First-principles data

Crystal	Symmetry	Case	Theory	Remark	Result	lab value
Ba2Na2CS	P-6m2	-	PET-MAD-S 1.6 (machine-learned potential)	-	polycrystalline shear modulus in the Voigt-Reuss-Hill approximation 13.81 GPa; VRH-averaged elastic modulus E 36.54 GPa; elastic stiffness coefficient c11 59.36 GPa; elastic stiffness coefficient c12 46.52 GPa; elastic stiffness coefficient c13 13.50 GPa; elastic stiffness coefficient c33 53.62 GPa	-
RuPd2NiSi4	Pm	+2.4% uniaxial strain along [100], other dimensions held	DFT (PBE)	-	DOS within ~0.2 eV of EF 0.251 states/eV per atom; E_strained − E_unstrained 6.473 meV atom⁻¹; uniaxial stress (tension positive) 6.018 GPa	-
Mn3CuP4O16	Pm	-	DFT (r2SCAN)	-	maximum atom-resolved spin moment 3.770 μB	-
Mg4Cd3O7	R-3m	same cell size and shape as Mg4Zn3O7	DFT (r2SCAN)	-	harmonic mean of the directional hole effective masses 1.164 m0	-
ordered Ga0.5Al0.5N	R-3m	+2% biaxial strain in (0001), no Poisson relaxation	DFT (PBEsol)	-	mean NN distance 2.083 Å; shortest N–neighbor distance in the first coordination shell 2.069 Å; maximum first-shell N–neighbour separation r_max 2.125 Å	-
CoRuCuAl	I-4m2	-	DFT (LDA)	-	DOS within ~0.2 eV of EF 1.089 states/eV per atom; mean carrier speed at the Fermi energy 2.064 10⁵ m/s; DOS spin polarization near EF -25.40 %; maximum atom-resolved spin moment 0.984 μB	-
RbKGeF6	P3m1	-	DFT (r2SCAN)	doubtful: it includes the strain energy of another functional's geometry	ΔEf -3.0 eV atom⁻¹	-
CdCoO2	R-3m	under biaxial strain of -2.4% in the (11-20) plane	MACE-MPA-0 (machine-learned potential)	-	V/N 12 A^3/atom	-
SrTiO3	P4mm	-	GW (G0W0 from LDA)	-	calculated minimum direct band gap 3.883 eV	SrTiO3 (perovskite, Pm-3m): smallest direct gap 3.75 eV (ellipsometry)
SiSbCl	Ima2	at 1 GPa	PBE+D3(BJ)	-	ρ 4.234 g/cc; mean NN distance 2.557 Å; mean distance between the antimony site and the 2 closest atoms 2.643 Å	-
ordered In0.5Sc0.5N	P3m1	-	DFT (r2SCAN)	-	electron band mass 0.22 m0	-
SnBi2Te4	-	2D sheet	DFT (LDA)	-	E_vac − E_CBM 4.5 eV	-
CsSnI2Br perovskite	P4/mmm	-	PET-OMat-S (machine-learned potential)	-	V/N 47 A^3/atom	-
CoSO4	Pnma	-	PBE+U	-	a-axis length 8.673 Å; b 6.788 Å; unit cell dimension c 4.816 Å	a = 8.624, b = 6.715, c = 4.744 Å (diffraction, on the paper's own axes)
ordered Si0.5Ge0.5	Amm2	-	DFT (r2SCAN)	-	calculated VBM–CBM gap 0.6 eV	Si0.5Ge0.5 (alloy, amorphous): optical gap 1.45 eV (film, hydrogenated a-Si,Ge:H, about 50 at.% Ge, glow discharge, Tauc plot)
In3AlP2As2	R3m	on the lattice of Ga3AlP2As2	TPSS	-	electron band mass 0.33 m0	-